DFT results

CdRhNiTl (F-43m); HSE06 (remark: without LO-TO splitting); highest Γ-point phonon frequency: 173 cm⁻¹
trigonal Co2Zn2Ge (P-3m1), uniaxial strain ∥ [11-20]: -2.4%, transverse dimensions constant; MACE-MPA-0 (machine-learned potential) (remark: without LO-TO splitting); highest Γ-point phonon frequency: 287 cm⁻¹
ferroelectric LiNbO3, (11-20)-plane biaxial strain: +1%; PET-OMat-S (machine-learned potential) (remark: without LO-TO splitting); highest Γ-point phonon frequency: 846 cm⁻¹; vs measured: unstrained LiNbO3 (R-3): highest zone-centre phonon 738 cm⁻¹ (powder, Raman scattering)
zinc-blende AlAs (F-43m); r2SCAN (remark: without LO-TO splitting); highest Γ-point phonon frequency: 359 cm⁻¹; vs measured: highest zone-centre phonon 363 cm⁻¹ (zinc blende, Raman)
tetragonal Pb2CdSnTe4 (P4mm), -2.4% biaxial strain in (110), no Poisson relaxation; PET-OMAD-S (machine-learned potential) (remark: without LO-TO splitting); highest Γ-point phonon frequency: 132 cm⁻¹
AlBAsSb (Pmm2), +0.5% biaxial strain in the (001) plane; r2SCAN (remark: without LO-TO splitting); highest Γ-point phonon frequency: 563 cm⁻¹
tetragonal Cd4MgS5 (I-4m2); HSE06 (remark: without LO-TO splitting); highest Γ-point phonon frequency: 363 cm⁻¹
monoclinic AgNCO (P21/m), (001)-plane biaxial strain: -1%; r2SCAN+D3(BJ) (remark: without LO-TO splitting); highest Γ-point phonon frequency: 2249 cm⁻¹; vs measured: unstrained AgNCO (P21/m): highest zone-centre phonon 2152 cm⁻¹ (powder, FT-IR absorption)
tetragonal La3O4Br (P4/mmm); r2SCAN (remark: without LO-TO splitting); highest Γ-point phonon frequency: 521 cm⁻¹
cubic Mo3Sb (Pm-3n); PBEsol (remark: without LO-TO splitting); highest Γ-point phonon frequency: 249 cm⁻¹
Sn2Ge7Si3 (P3m1), +1.5% shear strain between [1-100] and [11-20]; GFN1-xTB (tight binding) (remark: without LO-TO splitting); highest Γ-point phonon frequency: 421 cm⁻¹
Cu2ZnCl4 (I-42m); GFN1-xTB (tight binding) (remark: without LO-TO splitting); highest Γ-point phonon frequency: 260 cm⁻¹
BaSrGe4As4 (P2/m); r2SCAN+rVV10 (remark: without LO-TO splitting); highest Γ-point phonon frequency: 220 cm⁻¹
tetragonal Hf4RhIn (P4/mmm), (001)-plane biaxial strain: +2.4%; r2SCAN (remark: without LO-TO splitting); highest Γ-point phonon frequency: 174 cm⁻¹
orthorhombic CsCuSe (Cmcm), ε_[100] = -1.2%, uniaxial; PBE0+SOC (remark: without LO-TO splitting); highest Γ-point phonon frequency: 326 cm⁻¹
orthorhombic AuSb (Cmcm); BEEF-vdW (remark: without LO-TO splitting); highest Γ-point phonon frequency: 142 cm⁻¹
Ca2Au2PSb (P3m1), at 3 GPa; r2SCAN (remark: without LO-TO splitting); highest Γ-point phonon frequency: 222 cm⁻¹
tetragonal Y2CoPtB (P4/mmm), (110)-plane biaxial strain: +3%; PBEsol (remark: without LO-TO splitting); highest Γ-point phonon frequency: 662 cm⁻¹
trigonal HfW2AlN4 (P3m1); PBEsol (remark: without LO-TO splitting); highest Γ-point phonon frequency: 753 cm⁻¹
orthorhombic Cs2Au2Se3S (Amm2); PBEsol (remark: without LO-TO splitting); highest Γ-point phonon frequency: 311 cm⁻¹
trigonal Zr2N (P-3m1); HSE06 (remark: without LO-TO splitting); highest Γ-point phonon frequency: 511 cm⁻¹
tetragonal Zr6CN5 (P4/mmm); SevenNet-l3i5 (machine-learned potential) (remark: without LO-TO splitting); highest Γ-point phonon frequency: 509 cm⁻¹
orthorhombic B5N3PAs (Imm2), pressure: 4 GPa; PBEsol (remark: without LO-TO splitting); highest Γ-point phonon frequency: 1033 cm⁻¹
monoclinic HgZn4SeTe4 (Cm); PET-OMAD-S (machine-learned potential) (remark: without LO-TO splitting); highest Γ-point phonon frequency: 207 cm⁻¹